| Formula | Space group | Case | Functional | Result | experiment |
|---|---|---|---|---|---|
| Nb4FeGe | P4/mcc | - | PBE | lattice constant a 6.227 Å; lattice constant c 5.169 Å | - |
| LiCu4PAs2 | P4/mmm | - | PBEsol | lattice constant a 3.783 Å; lattice constant c 10.66 Å; density 4.811 g/cm³; mean distance to the nearest neighbour 2.367 Å; shortest distance from As to its first shell of neighbours 2.415 Å; longest distance from As to its first shell of neighbours 2.472 Å | - |
| YScO3 | P63/mmc | - | PBE | lattice constant a 3.582 Å; lattice constant c 12.39 Å; density 4.388 g/cm³; mean distance to the nearest neighbour 2.119 Å; shortest distance from O to its first shell of neighbours 2.068 Å; longest distance from O to its first shell of neighbours 2.306 Å | YScO3 (perovskite, Pnma): density = 4.931 g/cm³ (from unit-cell volume) |
| Mg4SeTe3 | P3m1 | -1% biaxial strain in the (0001) plane | PBE | lattice constant a 4.474 Å; lattice constant c 14.80 Å; density 3.617 g/cm³; mean distance to the nearest neighbour 2.718 Å; shortest distance from Se to its first shell of neighbours 2.590 Å; longest distance from Se to its first shell of neighbours 2.674 Å | - |
| tetragonal TlInTe2 | I4/mcm | - | r2SCAN | lattice constant a 8.658 Å; lattice constant c 7.281 Å; density 6.990 g/cm³; mean distance to the nearest neighbour 3.035 Å | a = 8.494 Å |
| RbNiP3O9 | P-6c2 | - | PBE+U | lattice constant a 6.776 Å; lattice constant c 9.914 Å | - |
| NbWSe2Te2 | P3m1 | - | PBE+D3(BJ) | lattice constant a 3.426 Å; lattice constant c 26.62 Å; density 8.471 g/cm³; mean distance to the nearest neighbour 2.649 Å | - |
| K2V5O10 | P1 | - | PBE+U | lattice constant a 5.217 Å; lattice constant b 7.378 Å; lattice constant c 7.804 Å | - |
| ordered Ga0.5Al0.5N | P3m1 | (0001) in-plane biaxial strain of +2.25% | PBE | lattice constant a 3.243 Å; lattice constant c 5.088 Å; density 4.469 g/cm³; mean distance to the nearest neighbour 1.939 Å; shortest distance from Ga to its first shell of neighbours 1.978 Å; longest distance from Ga to its first shell of neighbours 1.989 Å | - |
| ordered Zn0.5Cd0.5Se0.25Te0.75 | R3m | (0001) in-plane biaxial strain of -1.2% | PBE | lattice constant a 4.398 Å; lattice constant c 44.04 Å; density 5.519 g/cm³; mean distance to the nearest neighbour 2.645 Å; shortest distance from Cd to its first shell of neighbours 2.693 Å; longest distance from Cd to its first shell of neighbours 2.861 Å | - |
| PdNi6 | Immm | (010) in-plane biaxial strain of -0.8% | PBEsol | lattice constant a 2.508 Å; lattice constant b 3.497 Å; lattice constant c 17.54 Å; density 9.903 g/cm³; mean distance to the nearest neighbour 2.418 Å; shortest distance from Ni to its first shell of neighbours 2.401 Å | - |
| AlGaMgO4 | R3m | (11-20) in-plane biaxial strain of +1.2% | PBEsol | lattice constant a 3.165 Å; lattice constant c 25.62 Å; density 4.198 g/cm³; mean distance to the nearest neighbour 1.932 Å; shortest distance from O to its first shell of neighbours 1.816 Å; longest distance from O to its first shell of neighbours 2.085 Å | - |
| calcite-type FeCO3 | - | (0001) in-plane biaxial strain of +0.8% | PBEsol | lattice constant a 4.712 Å; lattice constant c 14.74 Å; density 4.071 g/cm³; mean distance to the nearest neighbour 1.459 Å; shortest distance from Fe to its first shell of neighbours 2.118 Å; longest distance from Fe to its first shell of neighbours 2.118 Å | unstrained FeCO3 (siderite, R-3c): a = 4.689, c = 15.373 Å, density = 3.85 g/cm³ |
| Pt3Se4S2 | R3 | - | PBE+D3(BJ) | lattice constant a 6.421 Å; lattice constant c 14.34 Å; density 9.394 g/cm³; mean distance to the nearest neighbour 2.464 Å; shortest distance from Pt to its first shell of neighbours 2.427 Å; longest distance from Pt to its first shell of neighbours 2.526 Å | - |
| hexagonal Laves phase NbFe2 | - | (0001) in-plane biaxial strain of -1% | PBE | lattice constant a 4.746 Å; lattice constant c 7.895 Å; density 8.823 g/cm³; mean distance to the nearest neighbour 2.507 Å; shortest distance from Nb to its first shell of neighbours 2.787 Å; longest distance from Nb to its first shell of neighbours 2.931 Å | unstrained NbFe2 (C14, P63/mmc): a = 4.83, c = 7.89 Å |
| TaRuO4 | P21/c | ε_[001] = +1.2%, uniaxial | PBEsol | lattice constant a 4.912 Å; lattice constant b 4.910 Å; lattice constant c 5.024 Å; density 9.486 g/cm³; mean distance to the nearest neighbour 2.012 Å; shortest distance from Ta to its first shell of neighbours 2.012 Å | - |
| Cd2HgF6 | Immm | (100) in-plane biaxial strain of -2% | LDA | lattice constant a 3.891 Å; lattice constant b 5.260 Å; lattice constant c 11.13 Å; density 7.862 g/cm³; mean distance to the nearest neighbour 2.269 Å; shortest distance from Cd to its first shell of neighbours 2.260 Å | - |
| ordered Sn0.5Ge0.25Si0.25 | P-4m2 | - | PBEsol | lattice constant a 4.282 Å; lattice constant c 6.051 Å; density 5.061 g/cm³; mean distance to the nearest neighbour 2.614 Å | - |
| SnSi2O6 | C2 | (010) in-plane biaxial strain of +2.4% | PBE | lattice constant a 9.580 Å; lattice constant b 4.933 Å; lattice constant c 5.900 Å; density 3.226 g/cm³; mean distance to the nearest neighbour 1.679 Å; shortest distance from Si to its first shell of neighbours 1.642 Å | - |
| WNbCo6 | P4/mmm | (001) in-plane biaxial strain of +1.2% | r2SCAN | lattice constant a 3.624 Å; lattice constant c 7.080 Å; density 11.26 g/cm³; mean distance to the nearest neighbour 2.518 Å; shortest distance from Co to its first shell of neighbours 2.503 Å; longest distance from Co to its first shell of neighbours 2.563 Å | - |
| Hf3Nb5N8 | Fmm2 | (001) in-plane biaxial strain of -3% | PBEsol | lattice constant a 5.832 Å; lattice constant b 10.65 Å; lattice constant c 10.63 Å; density 11.19 g/cm³; mean distance to the nearest neighbour 2.161 Å; shortest distance from N to its first shell of neighbours 2.151 Å | - |
| PdTaNbS6 | Cm | ε_[010] = +2.25%, uniaxial | PBE+D3(BJ) | lattice constant a 11.49 Å; lattice constant b 3.313 Å; lattice constant c 9.785 Å; density 5.621 g/cm³; mean distance to the nearest neighbour 2.402 Å; shortest distance from Ta to its first shell of neighbours 2.486 Å | - |
| TiSnS4 | - | sheet | PBE | lattice constant a 3.549 Å; lattice constant b 6.300 Å; mean distance to the nearest neighbour 2.485 Å; height between the outermost atoms 2.905 Å | - |
| In2GeSiO7 | Cm | (001) in-plane biaxial strain of +1.2% | PBE | lattice constant a 6.802 Å; lattice constant b 8.970 Å; lattice constant c 4.840 Å; density 5.110 g/cm³; mean distance to the nearest neighbour 1.777 Å; shortest distance from Ge to its first shell of neighbours 1.751 Å | - |
| ThAu | Cmcm | (001) in-plane biaxial strain of -1.5% | r2SCAN | lattice constant a 3.793 Å; lattice constant b 11.63 Å; lattice constant c 4.671 Å; density 13.82 g/cm³; mean distance to the nearest neighbour 3.032 Å; shortest distance from Au to its first shell of neighbours 2.945 Å | - |
| La3Ti2N3O4 | I-4m2 | ε_[001] = -1.5%, uniaxial | PBEsol | lattice constant a 3.922 Å; lattice constant c 20.22 Å; density 6.601 g/cm³; mean distance to the nearest neighbour 2.119 Å; shortest distance from N to its first shell of neighbours 1.904 Å; longest distance from N to its first shell of neighbours 1.964 Å | - |
| TiSSe | - | atomically thin sheet | PBEsol | lattice constant a 3.408 Å; mean distance to the nearest neighbour 2.440 Å; height between the outermost atoms 2.970 Å; shortest distance from Se to its first shell of neighbours 2.551 Å; longest distance from Se to its first shell of neighbours 2.551 Å | - |
| Pd2SeTe | P-6m2 | -2% biaxial strain in the (0001) plane | PBE | lattice constant a 3.980 Å; lattice constant c 5.863 Å; density 8.659 g/cm³; mean distance to the nearest neighbour 2.717 Å; shortest distance from Pd to its first shell of neighbours 2.709 Å; longest distance from Pd to its first shell of neighbours 2.994 Å | - |
| ZrNCl | - | atomically thin sheet | r2SCAN | lattice constant a 3.615 Å; mean distance to the nearest neighbour 2.344 Å; height between the outermost atoms 6.231 Å; shortest distance from Zr to its first shell of neighbours 2.136 Å; longest distance from Zr to its first shell of neighbours 2.168 Å | - |
| K2HfF6 | C2/c | - | PBEsol | lattice constant a 6.516 Å; lattice constant b 11.40 Å; lattice constant c 6.845 Å; density 4.843 g/cm³; mean distance to the nearest neighbour 2.198 Å; β of the conventional cell 90.43 ° | a = 6.592, b = 11.485, c = 6.91 Å (diffraction, on the paper's own axes), density = 4.76 g/cm³ |
| Ta2CN | P-6m2 | +2.4% uniaxial strain along [0001] | PBE | lattice constant a 2.993 Å; lattice constant c 5.901 Å; density 14.07 g/cm³; mean distance to the nearest neighbour 2.265 Å; shortest distance from C to its first shell of neighbours 2.258 Å; longest distance from C to its first shell of neighbours 2.258 Å | - |
| NiAs2O4 | P42/mbc | - | PBE+U | lattice constant a 8.352 Å; lattice constant c 5.776 Å | a = 8.237, c = 5.631 Å (tetragonal) |